DFT results

Calculations on tetragonal Pd5GaP (P4/mmm) with PBEsol yield a B0 of 194 GPa.
With HSE06, we obtain for monoclinic C8N2F4 (C2) a calculated VBM–CBM gap of 3.79 eV.
Calculations on cubic Cr4SnS8 (F-43m) (temperature: 300, mass of: Sn, mass: 28.1) with Boltzmann equation in r²SCAN, with Sn's mass set to 28.1 (remark: without scattering by spins) yield a b-direction κph at room temperature from the Peierls–Boltzmann equation at the r²SCAN level, with one element assigned a different atomic mass of 14.36 W m-1 K-1 and a lattice thermal conductivity along the c axis at room temperature (BTE, r2SCAN, one element's mass modified) of 14.36 W m-1 K-1.
Calculations on orthorhombic Sr2Pb2CuFeO6 (Pnc2) with Boltzmann equation in r²SCAN+U yield a coherence fraction κC/κL at room temperature (r2SCAN+U, BTE) of 23.61 % and a mean relative phonon linewidth at room temperature (r2SCAN+U) of 6.1 %.
Calculations on cubic W7Al (Im-3m) with r2SCAN (remark: the magnetic order is undecided) yield a magnetic moment per atom of 0.04 μB per atom.
With r²SCAN, from the optical spectrum, we obtain for Tm-123 (Ba2TmCu3O7) a plasma frequency of the conduction electrons of 2.23 eV.
With r²SCAN, for the best-conducting or the mean polarisation, we obtain for monoclinic BaCaAg (P21/c) a lowest plasmon energy for the electric field along the most conductive direction or averaged over directions of 4.21 eV.
With HSE06, we obtain for rhombohedral Y6IrO12 (R-3) a calculated direct band gap of 2.21 eV.
With AMSET without the carriers' screening of phonons (r²SCAN's bands fitted to HSE06's, with spin-orbit coupling), we obtain for cubic Tl3NbSe4 (I-43m) a relative contribution of polar optical phonons to electron scattering in the pure crystal at 600 K of 96 %, a ratio of the maximum n-type power factor along the best axis to the worst-axis power factor at the same carrier concentration (AMSET, 600 K) of 1.0, an n-type PF_max at 600 K (AMSET, best axis) of 6.3 μW/(cm K²), an electrical conductivity at an electron concentration of 10¹⁹ cm⁻³ and 600 K (AMSET) of 6 S/cm and an electron drift mobility μ computed using AMSET at a carrier density of 10¹⁹ cm⁻³ and 600 K of 4 cm² V⁻¹ s⁻¹.
With Meep, on r²SCAN, we obtain for orthorhombic Hf3ZnN (Cmcm) an extinction ratio of the wire grid at 365 nm of 23.0 dB and a wire-grid transmission for the passed polarisation at 365 nm of 65 %.
Calculations on monoclinic Ba5Ce4ZrO15 (C2/m) with AMSET (r²SCAN's bands fitted to HSE06's, with spin-orbit coupling) yield a p-type carrier mobility at room temperature computed with AMSET of 3.11 cm² V⁻¹ s⁻¹, a maximum p-type power factor at room temperature from AMSET of 4.2 μW/(cm K²), a S (AMSET, p = 10¹⁹ cm⁻³, T = 300 K) of 388 μV K⁻¹, a figure of merit zT at room temperature and optimal hole doping, using an assumed value of κl of 0.12, a hole mobility μh at room temperature along the second-highest-mobility axis (AMSET) of 3 cm² V⁻¹ s⁻¹ and a polar optical phonon scattering rate of holes in the pure crystal at room temperature of 101.6 per ps.
With r²SCAN+U with independent particles and r²SCAN+U's gap, where absorption reaches 1 per μm, we obtain for triclinic CuNbO3F (P-1) (remark: by direct transitions alone, 0.09 eV above the indirect gap) an optical absorption edge taken at α = 1 μm⁻¹ of 2.63 eV.
Calculations on rhombohedral Sc2AsSe (R-3m) with linear response in r²SCAN yield an electron-phonon coupling constant λ of 0.28.
With r²SCAN+U, with HSE06's ε∞, we obtain for monoclinic Li2Cr(CO3)(PO4) (P21) a largest squared coupling factor of the longitudinal thickness mode of 0.1 %, a maximum longitudinal piezoelectric voltage coefficient of 38.1 mV m/N, a largest ratio of the squared effective piezoelectric coefficient e31,f to the absolute permittivity of 0.8 GPa and a maximum thickness-shear electromechanical coupling coefficient k² of 1.0 %.
Calculations on Na2Cd2TeO6 (C2/m) with rev-vdW-DF2 yield a magnetic moment per atom of 0.00 μB per atom.
With r²SCAN+rVV10, we obtain for Te2O5 (P21) a mass density of 5.78 g/cm3, a decomposition energy (negative if stable) of -1 meV per atom and an atomisation energy per atom of 3.81 eV per atom. Experimentally, Te2O5 (P21) has a density of 5.69 g/cm³.
With r²SCAN+U, we obtain for orthorhombic YMoO3 (Pnma) a mean linear CTE at room temperature (r2SCAN+U, full QHA) of 7.2 ×10⁻⁶ K⁻¹ and a percentage of the positive CTE contribution offset by negative-Grüneisen modes at room temperature (r2SCAN+U) of 0.00 %.
With r2SCAN, we obtain for orthorhombic Ba3MgSn3 (Cmcm) a V/N of 37.5 Å^3/atom.
Calculations on orthorhombic Bi3GeS6(201) (Cmc21) with r²SCAN+rVV10 yield a surface energy γ of 0.28 J/m^2.
With r2SCAN, we obtain for trigonal Pd5Al6 (P-3m1) a mass density of 6.98 g/cm3, a decomposition energy (negative if stable) of 34 meV per atom, an atomisation energy per atom of 4.66 eV per atom and a total density of states (TDOS) at EF of 0.29 per eV per atom.
Calculations on K2V3O8 fresnoite with Meep, on r²SCAN+U with the gap of HSE06 yield an extinction ratio of the wire grid at 365 nm of 2.8 dB and a wire-grid transmission for the passed polarisation at 365 nm of 85 %.
With r²SCANh, we obtain for tetragonal WO3 (P4/nmm) a high-frequency dielectric constant of 5.33, a frequency of the softest optical mode at the Brillouin-zone center of -177 cm-1 and a highest Γ-point phonon frequency including LO–TO splitting of 1077 cm-1. When WO3 (P21/c) is measured, the electronic permittivity is 5 (300 K).
With r²SCAN+rVV10, we obtain for trigonal EuCd2I6 (P-31m) (temperature: 300) a four-phonon scattering rate of heat-carrying phonons normalized to their total rate at room temperature (Boltzmann equation, r2SCAN functional) of 13.2 % and a mean free path above which phonons carry half of the heat at room temperature (Boltzmann transport, r²SCAN) of 15.6 nm.
Calculations on B-type Dy2O3 with r²SCAN+rVV10 yield a V/N of 13.6 Å^3/atom. As measured, Dy2O3 (Ia-3) has a volume of 15.01 Å³/atom (diffraction).
With PBEsol, we obtain for rhombohedral Hf4N3 (R-3m) a magnetic moment per atom of 0.00 μB per atom.
Calculations on Tb5Zn2Sb (I4/mcm) with r2SCAN yield a V/N of 26.2 Å^3/atom.
With isotropic Eliashberg theory in r²SCAN, we obtain for orthorhombic ScTi2N3 (Immm) a Tc (iso. Eliashberg, r2SCAN) of 4.3 K.
With r²SCAN+U, we obtain for normal spinel Mg2TiO4 (Fd-3m) a shear modulus of 88 GPa and an E-modulus of 225 GPa.
Calculations on a (1-11) slab of triclinic BiNiO(AsO4) (P-1) with r²SCAN+U yield a surface energy γ of 0.67 J/m^2.
With r²SCAN+U, we obtain for monoclinic ZnVO(SeO3)2 (P21/c) a mass density of 4.13 g/cm3 and a decomposition energy (negative if stable) of -7 meV per atom. As measured, ZnVO(SeO3)2 (monoclinic) has a density of 4.131 g/cm³ (calculated from cell, X-ray).
With r2SCAN, we obtain for orthorhombic Co2AlO4 (Imma) a B0 of 219 GPa.
With HSE06+D3, we obtain for orthorhombic Na2PdO2 (Immm) a calculated direct band gap of 3.94 eV, a mass density of 4.78 g/cm3 and a decomposition energy (negative if stable) of -99 meV per atom. As measured, Na2PdO2 (orthorhombic) has a density of 4.6 g/cm³ (X-ray density, X-ray diffraction).